Within r2SCAN+rVV10, a (10-2)-oriented surface of As4Te4 [P21/c] is found to have an E_surf of 0.22 J/m^2. Bi2CaTe4 [R-3m] was studied in HSE06, where its calculated electronic band gap equals 1.57 eV. BaPdS2 [Cmcm] was studied in HSE06, where its calculated minimum direct band gap equals 1.22 eV and its calculated Eg^SOC equals 1.22 eV. Within r2SCAN+rVV10, beta-TaON [P21/c] is found to have an average volume per atom of 10.6 Å³/atom. In experiments on it, the volume is 10.66 Å³/atom (diffraction). Within r2SCAN, NiSc7W12O48 [P1] (remark: the magnetic order is undecided) is found to have a magnetic moment of 0.04 Bohr magnetons per atom. SnCu2BaSe4 [Ama2] was studied in r2SCAN, where its shear modulus equals 22 GPa and its elastic modulus (E) equals 55 GPa. Within r2SCAN+rVV10, ordered Cd0.25Zn0.75Se [P-43m] is found to have an elongation of the equilibrium morphology of 1, a Wulff shape flatness of 1, a fractional area of the dominant set of symmetry-equivalent faces on the Wulff polyhedron of 96 %, a mean specific surface energy of the Wulff polyhedron of 0.521 J/m^2, a 5 nm particle formation energy of -0.686 eV atom⁻¹ and a Wadell sphericity of the Wulff polyhedron of 0.92. Cu2CdGeTe2S2 [C2] was studied in r2SCAN+rVV10, where its average volume per atom equals 23.6 Å³/atom.